Calculated properties

Cr₃Se₂Te (space group P6₃/mmc, hexagonal) / r2SCAN+rVV10 / largest atom-resolved magnetic moment 3.78 μB / saturation magnetization 1.15 T / absolute value of the spin polarization at E_F 100 % / energy gain of the FM state over the most stable alternative spin configuration 12 meV per magnetic atom
Ni₂Sb₂Te₅ (space group P3̄m1, trigonal) / r2SCAN+rVV10 / mean atomic volume 25.4 A^3/atom
B₂Co₂Ni (space group Pnnm, orthorhombic) / r²SCAN / theoretical density 7.89 g/cm³ / E_compound − E_competing phases 26 meV per atom / cohesive energy (E_coh) 5.53 eV/atom / electronic DOS g(E_F) 0.30 per eV per atom
FeInO₃ (space group R3m, rhombohedral) / r²SCAN / calculated direct band gap 1.40 eV
O₅RuSr₃ (space group Pnnm, orthorhombic) / r²SCAN / mean atomic volume 14.6 A^3/atom
chi-Co₃W, non-spin-polarized / r²SCAN / calculated E_g 0.00 eV
PbO2 (space group P-3m1) / vdW-DF-cx / mean atomic volume 14.8 A^3/atom [measured: PbO2 (P42/mnm): volume 13.88 Å³/atom (diffraction)]
AlCu₃O₁₂Tc₃Y (space group R3̄, rhombohedral) / r2SCAN+U / net moment per magnetic atom from an unconstrained noncollinear calculation 0.41 μB